## YRhAuCu in Pmmm, on the lattice of YRhAuAg
HSE06 results
calculated band gap: 0.00 eV

## Ga2AlAsTe3 in No. 8
HSE06 results
calculated band gap: 0.78 eV

## wurtzite ZnTe in P63mc, +1.2% biaxial strain in the (0001) plane
HSE06 results
calculated band gap: 2.21 eV
experimental value: ZnTe (P63mc): band gap 2.3 eV (nanostructure, micro-photoluminescence of single nanowires at room temperature)

## PdCoO2 delafossite, uniaxially strained by +1.5% along [1-100]
PBEsol results
calculated band gap: 0.00 eV
experimental value: unstrained PdCoO2 (delafossite, R-3m): band gap 0 eV (metallic, no gap)

## cadmium germanium nitride in No. 122, under biaxial strain of +1.6% in the (001) plane
DD-r2SCANH results
calculated band gap: 2.04 eV

## titanium orthosilicate in No. 13, fixed SnSiO4 cell
HSE06 results
calculated band gap: 3.64 eV

## MgTiRuIr in No. 216, under biaxial strain of -1% in the (111) plane
r2SCAN results
calculated band gap: 0.00 eV

## GaB4As3PSb in No. 1, uniaxially strained by -2.4% along [100]
HSE06 results
calculated band gap: 1.33 eV